According to r2SCAN, YZn3Ru2 (space group Cmmm) (remark: without LO-TO splitting) has a highest zone-center phonon frequency of 280 cm-1. At the r²SCAN+D4 level, Cs2CaCl4 (space group I4/mmm) (remark: without LO-TO splitting) shows a highest zone-center phonon frequency of 289 cm-1. At the PBEsol level, Sc2Ru3Pt (space group R-3m) (remark: without LO-TO splitting) shows a highest zone-center phonon frequency of 304 cm-1. According to rVV10, 2H-VTe2 (space group P63/mmc) (remark: without LO-TO splitting) has a highest zone-center phonon frequency of 272 cm-1. At the LDA+U level, BVO4 (space group I-4) (remark: without LO-TO splitting) shows a highest zone-center phonon frequency of 1057 cm-1. At the GAM level, LiAgIn2S4 (space group I-4) (remark: without LO-TO splitting) shows a highest zone-center phonon frequency of 303 cm-1. According to HSE06, Ga4AlBN6 (space group R3) (under 6 GPa pressure) (remark: without LO-TO splitting) has a highest zone-center phonon frequency of 833 cm-1. According to HSE06, CaPtBr6 (space group R-3) (remark: without LO-TO splitting) has a highest zone-center phonon frequency of 228 cm-1. At the PBEsol level, Ag3AlIn2Te6 (space group C2) (remark: without LO-TO splitting) shows a highest zone-center phonon frequency of 305 cm-1. According to r2SCAN, B3N2P (space group I-4m2) (remark: without LO-TO splitting) has a highest zone-center phonon frequency of 1050 cm-1. At the PBEsol level, Cu2SiSTeSe (space group P2_1) (remark: without LO-TO splitting) shows a highest zone-center phonon frequency of 424 cm-1. At the r2SCAN level, AlB3NAs3 (space group Pm) (remark: without LO-TO splitting) shows a highest zone-center phonon frequency of 929 cm-1. According to MACE-MPA-0 (machine-learned potential), Hf2CrMn3 (space group R-3m) (remark: without LO-TO splitting) has a highest zone-center phonon frequency of 340 cm-1. At the r2SCAN level, Sr3Sn2O7 (space group Cmmm) (on the lattice of Ba3Sn2O7) (remark: without LO-TO splitting) shows a highest zone-center phonon frequency of 713 cm-1. At the EAM (force field) level, Pt7Cu (space group Fm-3m) (remark: without LO-TO splitting) shows a highest zone-center phonon frequency of 190 cm-1. According to HSE06, Ag2ZnSiS2Se2 (space group C2) (remark: without LO-TO splitting) has a highest zone-center phonon frequency of 500 cm-1. At the PBEsol level, ZnN6 (space group C2) (remark: without LO-TO splitting) shows a highest zone-center phonon frequency of 2220 cm-1. At the r2SCAN level, chalcopyrite InGaP2 (remark: without LO-TO splitting) shows a highest zone-center phonon frequency of 372 cm-1. In experiments on InGaP2 (alloy, F-43m), the highest zone-centre phonon is 372 cm⁻¹ (infrared transmission). According to r2SCAN, Ba2InPO6 (space group Fm-3m) (remark: without LO-TO splitting) has a highest zone-center phonon frequency of 742 cm-1. At the PBEsol level, ZrAuGe2 (space group P4/mmm) (remark: without LO-TO splitting) shows a highest zone-center phonon frequency of 214 cm-1. According to r2SCAN, Cu2MgSiTe4 (space group I-42m) (remark: without LO-TO splitting) has a highest zone-center phonon frequency of 353 cm-1. According to PBEsol, InSnSb (space group F-43m) (in the AgSnSb lattice) (remark: without LO-TO splitting) has a highest zone-center phonon frequency of 150 cm-1. At the SevenNet-l3i5 (machine-learned potential) level, CdTl4P4S (space group R3m) (under 1 GPa pressure) (remark: without LO-TO splitting) shows a highest zone-center phonon frequency of 310 cm-1. At the r2SCAN level, BaCu2HfS4 (space group I222) (remark: without LO-TO splitting) shows a highest zone-center phonon frequency of 364 cm-1. According to LDA, Mg2TiSe4 (space group Fd-3m) (under 1.5 GPa pressure) (remark: without LO-TO splitting) has a highest zone-center phonon frequency of 348 cm-1. At the PBEsol level, La3YO6 (space group P3m1) (remark: without LO-TO splitting) shows a highest zone-center phonon frequency of 537 cm-1. At the PBEsol level, Sr2MgAg (space group R3m) (remark: without LO-TO splitting) shows a highest zone-center phonon frequency of 242 cm-1. At the r2SCAN level, Be2Zn3CdSe4Te2 (space group P1) (remark: without LO-TO splitting) shows a highest zone-center phonon frequency of 483 cm-1. At the r2SCAN level, Ir5Pt3 (space group P4/mmm) (at 5 GPa) (remark: without LO-TO splitting) shows a highest zone-center phonon frequency of 204 cm-1. According to HSE06, CaYNi2 (space group P4/mmm) (remark: without LO-TO splitting) has a highest zone-center phonon frequency of 217 cm-1. At the PBEsol level, NaScBi2O6 (space group R3) (remark: without LO-TO splitting) shows a highest zone-center phonon frequency of 544 cm-1. According to HISS, YRh2NiB (space group P4/mmm) (remark: without LO-TO splitting) has a highest zone-center phonon frequency of 506 cm-1.